ordered In0.5Ga0.5S [P-6m2] was studied in PBE+D3(BJ), where its B_0 equals 32 GPa. PtCo4Fe3 [I4/mmm] was studied in DFT (PBEsol), where its average DOS within approximately ±0.2 eV of the Fermi level equals 0.677 states/eV per atom, its spin polarization near E_F equals -44.92 % and its maximum spin magnetic moment on a single atom equals 2.803 μB. Within DFT-LDA, tetragonal zirconia is found to have a V/N of 10.9 Å3/atom. Experimentally, it has a volume of 11.16 Å³/atom (diffraction). ordered Hf0.5Ti0.5O2 [I-4m2] (+2.4% biaxial strain in the (001) plane) was studied in DFT-LDA, where its lattice parameter along the a axis equals 3.942 Å, its length of lattice vector c equals 9.653 Å, its volumetric mass density equals 6.427 g cm⁻³, its mean nearest-neighbor separation equals 1.972 Å, its shortest O–neighbor distance in the first coordination shell equals 1.937 Å and its longest O bond length in the first coordination shell equals 2.095 Å. Measurements on unstrained Hf0.5Ti0.5O2 (Pbcn) find a density of 7.21 g/cm³. FePbO2 [P4/mmm] was studied in DFT (r2SCAN), where its V/N equals 14.1 Å3/atom. MgCdZn2O4 [P4mm] was studied in DFT-LDA (remark: doubtful), where its hole eff. mass (directional harmonic avg.) equals 0.675 m_e. Within PET-MAD-S 1.6 (machine-learned potential), Bi2Ag3SbSe6 [P-3m1] (+1.2% shear strain between [1-100] and [0001]) is found to have an energy relative to the unstrained structure of 0.191 meV/atom and a shearing stress of 0.211 GPa. Cu7Ni [Cmmm] was studied in DFT-LDA, where its average DOS within approximately ±0.2 eV of the Fermi level equals 0.376 states/eV per atom. ordered AlTa0.5Nb0.5N2O [P1] was studied in DFT (PBEsol), where its theoretical E_g^dir equals 2.851 eV. ordered SnS0.25Se0.25Te1.5 [Pm] (on the lattice of Mo4SSeTe6) was studied in WC, where its average DOS within approximately ±0.4 eV of the Fermi level equals 0.526 states/eV per atom. Ru3Co2Al5 [P2/m] (+1% uniaxial strain along [100]) was studied in PW91, where its average DOS within approximately ±0.2 eV of the Fermi level equals 0.621 states/eV per atom. Within PBE+U, rutile-type vanadium(II) fluoride (-1% biaxial strain in the (001) plane) is found to have a hole eff. mass (directional harmonic avg.) of 3.054 m_e, a maximum spin magnetic moment on a single atom of 2.787 μB, an energy relative to the unstrained structure of 1.079 meV/atom and a mean in-plane normal stress in the tension-positive convention of -1.330 GPa. AuNaC2N2 [R-3] (at 10 GPa) was studied in DFT (PBEsol) (remark: doubtful: the k-mesh, or the interpolation on it, may be too coarse), where its V/N equals 13.3 Å3/atom. PbCaCd2O4 [P4/mmm] was studied in SevenNet-0 (machine-learned potential) (remark: without LO-TO splitting), where its highest optical phonon frequency at Γ equals 530 cm-1. MoC [Fm-3m] (on the lattice of VC) was studied in DFT (r2SCAN), where its average DOS within approximately ±0.2 eV of the Fermi level equals 0.506 states/eV per atom. rock-salt KCl [Fm-3m] was studied in rSCAN, where its V/N equals 30.9 Å3/atom. Experimentally, it has a volume of 31.08 Å³/atom (298 K, diffraction).